Computed values

Calculations on 6R-TaSe2 in R3m with PBE+D3(BJ) yield a near-Fermi-level density of states (DOS, window half-width ≈ 0.4 eV) of 0.539 states/eV per atom.
Calculations on a sheet of CrSe2 with rVV10 yield a magnetic moment per atom of 0.7 μB per atom.
Calculations on a sheet of Sb2Se2Te (two layers, turned 180°, Se over Te) with PBE+D3(BJ) yield an interlayer binding energy of the bilayer of 0.396 J/m2.
Calculations on NbSbTe₈ in No. 89 (m/n superlattice, m = 1, n = 1) with DFT (PBE) yield an enthalpy of formation of -0.1 eV atom⁻¹.
Calculations on TiNbTa₂Si₈ in No. 21 (m/n superlattice, m = 2, n = 2) with DFT (PBE) yield a near-Fermi-level density of states (DOS, window half-width ≈ 0.4 eV) of 0.320 states/eV per atom.
Calculations on Ba₂AgAuBi₂ in No. 187 (m/n superlattice, m = 1, n = 1) with r2SCAN meta-GGA yield a V/N of 33 Å³/atom.
Calculations on a 2D slab of gallium(II) sulfide (GaS) (parallel bilayer, S-on-S stacking) with HSE06@PBE yield an E_vac − E_VBM of 6.6 eV.
Calculations on Pb4MnFeSe4Te2 in P3m1 (1 + 1 superlattice) with DFT (PBEsol) yield a near-Fermi-level density of states (DOS, window half-width ≈ 0.4 eV) of 0.452 states/eV per atom, a near-EF spin polarization of -39.38 % and a maximum spin magnetic moment on a single atom of 4.204 μ_B.
Calculations on Li₄Cu₂GeSb in No. 115 (m/n superlattice, m = 1, n = 1) with DFT (PBE) yield a near-Fermi-level density of states (DOS, window half-width ≈ 0.4 eV) of 0.201 states/eV per atom.
Calculations on Sc₂TaNbO₈ in No. 65 (m/n superlattice, m = 2, n = 2) with DFT (PBE) yield a V/N of 12 Å³/atom.
With r2SCAN+D3(BJ), we obtain for a 2D slab of SnSSe (remark: doubtful) an E_vac − E_CBM of 5.3 eV.
With r2SCAN meta-GGA, we obtain for VGeO₄ in No. 65 (m/n superlattice, m = 1, n = 1) (remark: doubtful) a near-Fermi-level density of states (DOS, window half-width ≈ 0.4 eV) of 0.285 states/eV per atom and a near-EF spin polarization of 99.30 %.
With PET-OMat-S (machine-learned potential), we obtain for Ti₂FeNiSn₂ in No. 115 (m/n superlattice, m = 1, n = 1) a V/N of 18 Å³/atom.
Calculations on In₂AlGaSb₄ in No. 6 (m/n superlattice, m = 1, n = 1) with PET-OMAD-S (machine-learned potential) yield a G_Hill of 23.54 GPa, a VRH Young's modulus of 60.18 GPa, an isotropic Poisson ratio (VRH) of 0.278, a Vickers hardness (empirical model) of 3.555 GPa, a longitudinal wave velocity of the polycrystalline aggregate of 3.790 km s⁻¹ and a polycrystalline transverse sound velocity of 2.101 km s⁻¹.
Calculations on a 2D slab of Ga₂TeSe (parallel-stacked bilayer with Se in the hollow position) with PBE+D3(BJ) (remark: doubtful) yield an E_vac − E_VBM of 4.8 eV.
Calculations on dihafnium nitride (Hf₂N) in No. 136 with DFT (PBEsol) yield a near-Fermi-level density of states (DOS, window half-width ≈ 0.4 eV) of 0.415 states/eV per atom.
With r2SCAN meta-GGA, we obtain for Hf2Zr2CN3 in Cm (4 + 4 superlattice) a calculated density of 10.24 g/cm3, a mean nearest-neighbour (NN) spacing of 2.264 Å, a lattice parameter a of 10.74 Å, a lattice parameter b of 3.238 Å, a unit-cell edge length c of 11.24 Å and a lattice parameter β (conventional cell) of 100.0 °.
With DFT-LDA, we obtain for PdBr2 in R-3m (remark: doubtful) a near-Fermi-level density of states (DOS, window half-width ≈ 0.4 eV) of 1.216 states/eV per atom.
With DFT (PBEsol), we obtain for In₂IBr in No. 38 (m/n superlattice, m = 1, n = 1) a B0 of 21 GPa.
With DFT (PBEsol), we obtain for ZrTiTa₂W₂ in No. 53 (m/n superlattice, m = 2, n = 2) an enthalpy of formation of 0.1 eV atom⁻¹.
With DFT (PBEsol), we obtain for AgAu in No. 123 (m/n superlattice, m = 1, n = 1) a near-Fermi-level density of states (DOS, window half-width ≈ 0.4 eV) of 0.244 states/eV per atom, a free-carrier plasma energy averaged over all directions of 8.362 eV, a Drude plasma frequency for light polarized in the basal plane of 8.371 eV, a Drude ħω_p (c-axis component) of 8.343 eV, a direction-averaged ρλ of 9.359 10⁻¹⁶ Ω m² and a ρλ perpendicular to the c-axis of 9.111 10⁻¹⁶ Ω m². Experiment gives Au0.5Ag0.5 (alloy, Fm-3m) a plasma energy of 9.02 eV (film, Drude term of a Drude plus two-critical-point model).
Calculations on Sn2SeS3 in C2 with GLLB-SC yield an electron effective mass of 0.39 m_e.
With DFT-LDA, we obtain for a 2D slab of InGaSSe (2L, parallel, top-layer S over bottom-layer Se) (remark: doubtful) an E_vac − E_CBM of 4.4 eV.
With SevenNet-l3i5 (machine-learned potential), we obtain for RbAu₃PBr in No. 156 a B0 of 13 GPa.